DFT results

We ran DFT-PBEsol on a (010)-oriented surface of AlBN₂ in No. 8 (d_slab = 6.8 Å) and found that its valence band maximum below the vacuum level is 4.66 eV. We ran DFT-PBEsol on a (112̄0)-oriented surface of 2H-copper indium oxide in No. 194 (d_slab = 6.6 Å) and found that its valence band maximum below the vacuum level is 4.71 eV. When a sheet of SnPtS4 in C2/m (2 layers) is calculated with PBE0@PBE, the valence band maximum below the vacuum level is 7.01 eV. When a (001)-oriented surface of hafnium diselenide (HfSe₂) in No. 14 (d_slab = 9.7 Å) is calculated with DFT-r2SCAN, the valence band maximum below the vacuum level is 5.48 eV. We ran DFT-r2SCAN on a (0001)-oriented surface of geikielite (magnesium titanate) in No. 148 (d_slab = 4.6 Å) and found that its valence band maximum below the vacuum level is 5.20 eV. When the (11-20) surface of CuTaO3 in R-3c (5.2 Å film) is calculated with DFT-PBEsol, the valence band maximum below the vacuum level is 5.69 eV. We ran vdW-DF2 on a (010)-oriented surface of tantalum pentoxide (Ta₂O₅) in No. 65 (d_slab = 13.1 Å) and found that its valence band maximum below the vacuum level is 5.69 eV. When a (112̄0)-oriented surface of GaInAsBi in No. 156 (d_slab = 8.7 Å) is calculated with DFT-PBEsol, the valence band maximum below the vacuum level is 4.49 eV. We ran DFT-r2SCAN on a (001)-oriented surface of sodium hexafluorobismuthate (NaBiF₆) in No. 225 (d_slab = 4.3 Å) and found that its valence band maximum below the vacuum level is 10.30 eV. We ran DFT-HSE06 on a (001)-oriented surface of tetragonal scheelite bismuth vanadate (d_slab = 11.8 Å) and found that its valence band maximum below the vacuum level is 8.16 eV. Experimentally, WS2 (R3m) has an ionisation energy of 5.74 eV (film, 1 layer). When a free-standing 2D crystal of rhombohedral tungsten disulfide (3 layers thick) is calculated with DFT (LDA) (remark: doubtful), the valence band maximum below the vacuum level is 5.24 eV. When the (100) surface of Na4ZrCO6 in C2 (4.7 Å film) is calculated with HSE06@PBE, the valence band maximum below the vacuum level is 5.41 eV. We ran r2SCAN+D3(BJ) on the (11-20) surface of InGa2As2Sb in P3m1 (4.3 Å film) and found that its valence band maximum below the vacuum level is 5.34 eV. As measured, ZnS (phase not stated) has an ionisation energy of 7.5 eV. When a (101̄0)-oriented surface of 4H-zinc sulfide in No. 186 (d_slab = 6.7 Å) is calculated with PBEsol+D3, the valence band maximum below the vacuum level is 6.07 eV. When a free-standing 2D crystal of InGaSe₂ in No. 160 (1 ML) is calculated with revTPSS (remark: doubtful), the valence band maximum below the vacuum level is 5.92 eV. We ran DFT (LDA) on a sheet of BiSb3SeTe5 in Cm (1 layer) and found that its valence band maximum below the vacuum level is 5.22 eV. We ran DFT-r2SCAN on a (100)-oriented surface of Ga₅P₂As₃ in No. 44 (d_slab = 7.9 Å) and found that its valence band maximum below the vacuum level is 5.36 eV. When a slab cut parallel to the (0001) plane of silicon nitride (Si₃N₄) (~7 Å thick, outermost N replaced by As) is calculated with DFT-PBEsol, the valence band maximum below the vacuum level is 5.17 eV. When a (100)-oriented surface of In₂GaP₃ in No. 44 (d_slab = 4.0 Å) is calculated with DFT-PBE, the valence band maximum below the vacuum level is 5.55 eV. When a (100)-oriented surface of orthorhombic zinc germanium nitride (d_slab = 5.4 Å) is calculated with DFT-PBEsol, the valence band maximum below the vacuum level is 5.73 eV. When a free-standing 2D crystal of Ge₄H (fluorine replacing the outermost hydrogen) is calculated with DFT-PBE, the valence band maximum below the vacuum level is 7.08 eV. We ran PBEsol+U on a (100)-oriented surface of TiSnO₄ in No. 31 (d_slab = 9.2 Å) and found that its valence band maximum below the vacuum level is 6.19 eV. We ran DFT (LDA) on a sheet of HfZrS4 in C2/m (3 layers) and found that its valence band maximum below the vacuum level is 6.49 eV. When a free-standing 2D crystal of Mo₂SeS₃ in No. 8 (1 ML) is calculated with DFT-PBE (remark: doubtful), the valence band maximum below the vacuum level is 5.52 eV. When a (112̄0)-oriented surface of gallium(III) sulfide (Ga₂S₃) in No. 148 (d_slab = 6.2 Å) is calculated with HSE06@PBE (remark: doubtful: the cells may differ in a second way, such as a distortion that only some of them made, so their differences needn't come from the stated change), the valence band maximum below the vacuum level is 7.15 eV. When a (100)-oriented surface of NaZnP in No. 129 (d_slab = 6.0 Å) is calculated with DFT-PBEsol, the valence band maximum below the vacuum level is 3.86 eV. When the (11-20) surface of GeSi3 in R3m (5.8 Å film, hydrogen-capped) is calculated with DFT-PBE, the valence band maximum below the vacuum level is 4.78 eV. We ran DFT-PBEsol on the (010) surface of GaAlN2 in Pmc21 (10.9 Å film) and found that its valence band maximum below the vacuum level is 5.88 eV. When a free-standing 2D crystal of TiSSe in No. 160 (3 layers thick) is calculated with PBE+D3(BJ) (remark: doubtful: the smearing may have much effect on the result), the valence band maximum below the vacuum level is 6.13 eV. We ran PBE+D3(BJ) on a free-standing 2D crystal of NiClI in No. 160 (1 ML) (remark: doubtful) and found that its valence band maximum below the vacuum level is 4.86 eV. As measured, GaN (P63mc) has an ionisation energy of 7.5 eV (p-type; sum of electron affinity and band gap). When a (110)-oriented surface of zinc-blende gallium nitride in No. 216 (d_slab = 6.4 Å) is calculated with PBE0@PBE, the valence band maximum below the vacuum level is 7.02 eV. When a (010)-oriented surface of GaAl₂Sb₃ in No. 44 (d_slab = 13.2 Å) is calculated with DFT-PBE, the valence band maximum below the vacuum level is 4.70 eV.